DFT results

PBE predicts that a sheet of SnSSe has a hole mass (harmonic mean over directions) of 0.365 m_e.
PBE predicts that In2GaSb2As in Imm2 has a shear modulus (Hill average) of 23.08 GPa, a Young's modulus (Hill average) of 58.54 GPa, a Poisson's ratio (Hill average) of 0.268, a Vickers hardness (empirical estimate) of 3.484 GPa, a longitudinal speed of sound in a polycrystal of 3.704 km/s and a transverse speed of sound in a polycrystal of 2.084 km/s.
HSE06 gives ScInGa2N4 in Pm (+1.5% uniaxial strain along [100]) a calculated band gap of 2.48 eV.
PBE+D3(BJ)-ATM gives RbGeBr₂I in P4/mmm (at 2 GPa) a calculated band gap of 0.00 eV.
PET-OMat-S (machine-learned potential) gives pyrophanite (MnTiO₃) in R3̄ (remark: not the ground state) a volume of 11.3 Å³/atom. Experimentally, it has a volume of 10.89 Å³/atom (diffraction).
PBEsol gives Hf2ZrCN2 in I4/mmm an energy of formation of -1.68 eV/atom.
PET-MAD-S 1.6 (machine-learned potential) gives 15R-ZnS in R3m (at 6 GPa) a volume of 18.3 Å³/atom. When ZnS (15-layer polytype, R3m) at ambient pressure is measured, the volume is 19.85 Å³/atom (diffraction).
optB88-vdW gives rutile WO₂ a density of states within about 0.2 eV of the Fermi level of 0.250 states/eV per atom.
rev-vdW-DF2 predicts that InB₂N₃ in Cmcm (remark: doubtful) has a hole mass (harmonic mean over directions) of 1.008 m_e.
PET-MAD-S 1.6 (machine-learned potential) predicts that B₂AlP₂As in P3m1 (+2.4% uniaxial strain along [0001]) has an energy relative to the unstrained cell of 7.306 meV/atom and a uniaxial stress, positive in tension of 6.384 GPa.
r2SCAN gives Hg₃S₂Se in Cm a density of 7.542 g/cm³, a mean distance to the nearest neighbour of 2.589 Å, a lattice constant a of 15.74 Å, a lattice constant b of 4.259 Å, a lattice constant c of 10.15 Å and a β of the conventional cell of 105.4 °.
SevenNet-l3i5 (machine-learned potential) gives GeSi₃ in Cm (+1% uniaxial strain along [100]) a volume of 21.3 Å³/atom.
MACE-MPA-0 (machine-learned potential) gives In₄PAsSb₂ in Ama2 an energy of formation of -0.16 eV/atom.
PBE0@PBE predicts that KLaZr₂O₆ in P4/mmm (at 10 GPa) has a calculated smallest direct gap of 5.861 eV.
LDA predicts that MgZn in Pm3̄m (at 2.5 GPa) has a density of states within about 0.2 eV of the Fermi level of 0.310 states/eV per atom and a mean Fermi velocity of 12.96 10⁵ m/s.
SevenNet-0 (machine-learned potential) gives Mg3ZnSe4 in Pm-3m a lowest optical phonon at the zone centre (negative if imaginary) of 39.85 cm⁻¹.
LDA gives HfVS₄ in P3̄m1 (-3.6% biaxial strain in the (0001) plane) (remark: doubtful) a net moment of 0.05 μB/atom.
PBE predicts that In₂AlGaSb₄ in Pm has a density of 5.090 g/cm³, a mean distance to the nearest neighbour of 2.735 Å, a lattice constant a of 7.447 Å, a lattice constant b of 4.529 Å, a lattice constant c of 7.869 Å and a β of the conventional cell of 90.05 °.
PBE predicts that HgZnTe₂ in P3m1 (-1.5% biaxial strain in the (0001) plane) has a lattice constant a of 4.457 Å, a lattice constant c of 7.540 Å, a density of 6.672 g/cm³, a mean distance to the nearest neighbour of 2.724 Å, a shortest distance from Te to its first shell of neighbours of 2.679 Å and a longest distance from Te to its first shell of neighbours of 2.842 Å.
LDA gives Si₂CGe in P4̄m2 a volume of 14.7 Å³/atom.
optB88-vdW gives NbMoS₄ in P6̄m2 (+0.75% uniaxial strain along [11-20]) a density of states within about 0.2 eV of the Fermi level of 0.446 states/eV per atom.
r2SCAN gives PbSi4C5 in P3m1 (remark: doubtful: it includes the strain energy of another functional's geometry) an energy of formation of 0.18 eV/atom.
PBEsol predicts that IrNi₃GeSi₃ in Pm has a density of states within about 0.2 eV of the Fermi level of 0.275 states/eV per atom.
rev-vdW-DF2 predicts that PbGe₂C in P3m1 (at 2 GPa) has a volume of 19.1 Å³/atom.